HSE06 gives L12 Pt₃Ag (space group Pm3̄m) (-1% axial strain in the [110] direction) an atomic volume of 15 Å^3/atom. Experimentally, unstrained Pt3Ag (Pm-3m) has a volume of 14.83 Å³/atom (diffraction).
r2SCAN+rVV10 predicts that Ta₂NbGe₆ (space group C222) has an atomic volume of 16 Å^3/atom.
r²SCAN gives TiIr (space group Cmmm) (ε_biax = -0.75% in the (001) plane) an atomic volume of 15 Å^3/atom. Measurements on unstrained TiIr (P4/mmm) find a volume of 14.74 Å³/atom (diffraction).
rVV10 gives Sn4Te4SSe3 (space group Cm) an atomic volume of 29 Å^3/atom.
PBEsol gives ScHfZr3 (space group Cm) (+2.4% biaxial strain in the (001) plane) an atomic volume of 23 Å^3/atom.
r²SCAN predicts that CuAlSTe (space group Cc) has an atomic volume of 22 Å^3/atom.
r2SCAN+D3(BJ)-ATM gives Ag₂TeI₄ (space group I4/m) (ε_biax = -0.8% in the (100) plane) an atomic volume of 35 Å^3/atom.
r²SCAN predicts that K₃Br₂Cl (space group Cmcm) has an atomic volume of 34 Å^3/atom.
SevenNet-l3i5 (machine-learned potential) predicts that tetrapalladium sulfide (Pd₄S) (space group P4̄2₁c) (+2% axial strain in the [110] direction) has an atomic volume of 15 Å^3/atom.
HISS+SOC gives InGa₃Al₂N₆ (space group Cm) an atomic volume of 11 Å^3/atom.
r2SCAN+D4 gives Rh2O3(II)-type aluminium oxide an atomic volume of 8 Å^3/atom. When Al2O3 (R-3c) is measured, the volume is 8.49 Å³/atom (diffraction).
LDA gives MgScNO (space group P4/mmm) (at 10 GPa) an atomic volume of 10 Å^3/atom.
HISS gives BeZn₄S₄Te (space group R3m) (-1.2% axial strain in the [112̄0] direction) an atomic volume of 20 Å^3/atom.
Stillinger-Weber (force field) gives Cd₃SeTe₂ (space group P4̄m2) an atomic volume of 32 Å^3/atom.
PET-MAD-S 1.6+D3(BJ) (machine-learned potential) predicts that ordered Cd₀.₂₅Hg₀.₂₅Zn₀.₅Se (space group Cm) (+2% axial strain in the [100] direction) has an atomic volume of 26 Å^3/atom.
r2SCAN+SOC gives SrCuSn (space group P4/nmm) an atomic volume of 26 Å^3/atom.